First-principles data

[GW (G0W0@PBE)] BiAg2O3 in Pnn2, Au dopant on an Ag site (AuAg) (3-fold site), 1 out of 8 (remark: doubtful): calculated maximum gap around the Fermi energy = 1.183 eV; vs experiment: BiAg2O3 (Pnn2): optical gap 1.25 eV (roughly, at an unstated temperature, by spectroscopic ellipsometry, on a polycrystal)
[RS-DDH] Zr3Lu4O12 in P-1, vanadium dopant on a Zr site (site 2 of 2), 1 out of 6 (remark: doubtful): calculated maximum gap around the Fermi energy = 3.750 eV
[PBEsol] monoclinic ZrO2 in P21/c, Sn dopant on a Zr site (SnZr), 1 out of 8: calculated maximum gap around the Fermi energy = 3.294 eV, calculated HOMO-LUMO gap = 3.294 eV; vs experiment: undoped ZrO2 (P21/c): band gap 5.5 eV
[r2SCAN] rocksalt BaO in Fm-3m, Ce dopant on a Ba site (CeBa), Ce doping level: 6.25% (remark: doubtful: the moment doesn't fit the electron count, so bands are partly filled on this k-mesh): calculated maximum gap around the Fermi energy = 2.282 eV, calculated HOMO-LUMO gap = 0.000 eV; vs experiment: undoped BaO (NaCl structure, Fm-3m): band gap 3.98 eV (2 K, direct, at X)